Cd$_5$OS$_4$ (I$\bar{4}$m2) by PET-OMAD-S (machine-learned potential) => volume 22.7 Å³/atom
RbAlSbH (P3m1) by r2SCAN meta-GGA => density 3.638 g/cm³, mean distance to the nearest neighbour 2.189 Å, lattice constant a 4.428 Å, lattice constant c 6.324 Å, mean distance from the Al site to its first shell of neighbours 1.647 Å
NaPbCl$_3$ (Pm) by DFT (PBEsol) => lowest optical phonon at the zone centre (negative if imaginary) 28.84 cm⁻¹, mean electronic relative permittivity 3.079, long-wavelength refractive index (mean over directions) 1.755
CdZn$_3$SiO$_6$ (R3m) by r2SCAN meta-GGA => formation energy -1.54 eV/atom
SrCaCu$_2$Si$_2$ (P4mm) by PET-OMat-S (machine-learned potential) => bulk modulus 50 GPa
Ga$_2$PBi (I$\bar{4}$2d) by MACE-MPA-0 (machine-learned potential) (remark: without LO-TO splitting) => highest zone-center phonon frequency 316 cm-1
ZnAlBO4 (I-4), +0.8% biaxial strain in the (001) plane by r2SCAN meta-GGA => energy relative to the unstrained cell 0.802 meV/atom, mean in-plane stress, positive in tension 1.596 GPa
BaMg$_2$Sb$_2$ (P$\bar{3}$m1) by PET-OMat-S+D3(BJ) (machine-learned potential) => volume 31.7 Å³/atom; vs experiment: volume 31.92 Å³/atom (diffraction)